Calculated properties

tetragonal Cd2ZnBeTe4 [#82], (102) slab; PBEsol; surface energy 0.33 J/m2
tetragonal SrBe2N2 [#140]; r²SCAN; volume 11.8 Å³/atom; vs experimental value: volume 11.93 Å³/atom (diffraction)
monoclinic K3BiO [#11]; G0W0 with spin-orbit coupling; computed band gap 1.40 eV
orthorhombic yttrium nickelate; r²SCAN; density 6.19 g/cm³; energy above competing phases -50 meV/atom; cohesive energy 5.98 eV/atom; states at Fermi level 0.11 per eV per atom